First-principles data

crystal & symmetry & theory & remark & result & observed \\
\hline
Y11AgNb3ReO28 & #1 & G0W0 with the Bethe-Salpeter equation (from r2SCAN) & - & calculated G0W0+BSE optical gap 1.16 eV; calculated electron–hole binding energy counted in the optical gap E_opt 0.84 eV & - \\
Na2Ba2(O2)3 & #12 & G0W0 with the Bethe-Salpeter equation (from r2SCAN) & - & calculated G0W0+BSE optical gap 4.38 eV; lowest direct exciton energy (G0W0+BSE) 4.38 eV; calculated electron–hole binding energy counted in the optical gap E_opt 1.26 eV & - \\
AlVSi7O18 & #1 & G0W0 with the Bethe-Salpeter equation (from r2SCAN) & - & calculated G0W0+BSE optical gap 4.31 eV; calculated electron–hole binding energy counted in the optical gap E_opt 2.44 eV & - \\
orthorhombic perovskite CaHfO3 & - & G0W0 with the Bethe-Salpeter equation (from r2SCAN) & - & calculated G0W0+BSE optical gap 6.37 eV; lowest direct exciton energy (G0W0+BSE) 6.37 eV; calculated electron–hole binding energy counted in the optical gap E_opt 0.53 eV & - \\
InPS4 & #82 & G0W0 with the Bethe-Salpeter equation (from r2SCAN) & estimated for the indirect exciton, with the direct one at 3.79 eV & calculated G0W0+BSE optical gap 3.61 eV & band gap 3.44 eV \\
H4Si2C2OF2 & #44 & G0W0 with the Bethe-Salpeter equation (from r2SCAN) & - & calculated G0W0+BSE optical gap 7.37 eV; lowest direct exciton energy (G0W0+BSE) 7.37 eV; calculated electron–hole binding energy counted in the optical gap E_opt 0.97 eV & - \\
Sb2O(SO4)(TeO3) & #2 & G0W0 with the Bethe-Salpeter equation (from r2SCAN) & estimated for the indirect exciton, with the direct one at 4.92 eV & calculated G0W0+BSE optical gap 4.70 eV & - \\
calcium cadmium oxide Ca3Cd2O5 & #71 & G0W0 with the Bethe-Salpeter equation (from r2SCAN) & estimated for the indirect exciton, with the direct one at 3.82 eV & calculated G0W0+BSE optical gap 3.46 eV & - \\
cubic BaF2 & - & G0W0 with the Bethe-Salpeter equation (from r2SCAN) & estimated for the indirect exciton, with the direct one at 9.27 eV & calculated G0W0+BSE optical gap 9.16 eV & band gap 11.0 eV (cubic fluorite) \\
nickel hafnium oxide NiHf15O32 & #1 & G0W0 with the Bethe-Salpeter equation (from r2SCAN) & - & calculated G0W0+BSE optical gap 1.59 eV; calculated electron–hole binding energy counted in the optical gap E_opt 1.15 eV & - \\
palladium hafnium oxide PdHf15O32 & #1 & G0W0 with the Bethe-Salpeter equation (from r2SCAN) & - & calculated G0W0+BSE optical gap 2.23 eV; calculated electron–hole binding energy counted in the optical gap E_opt 1.47 eV & - \\
Sr2Si3O8 & #14 & G0W0 with the Bethe-Salpeter equation (from r2SCAN) & - & calculated G0W0+BSE optical gap 6.96 eV; lowest direct exciton energy (G0W0+BSE) 6.96 eV; calculated electron–hole binding energy counted in the optical gap E_opt 0.80 eV & - \\
Li5Ga4Al11O10N10 & Pmc21 & G0W0 with the Bethe-Salpeter equation (from r2SCAN) & - & calculated G0W0+BSE optical gap 5.60 eV; lowest direct exciton energy (G0W0+BSE) 5.60 eV; calculated electron–hole binding energy counted in the optical gap E_opt 0.33 eV & - \\
hafnium tin oxide HfSn2O6 & #136 & G0W0 with the Bethe-Salpeter equation (from r2SCAN) & - & calculated G0W0+BSE optical gap 4.40 eV; lowest direct exciton energy (G0W0+BSE) 4.40 eV; calculated electron–hole binding energy counted in the optical gap E_opt 0.25 eV & - \\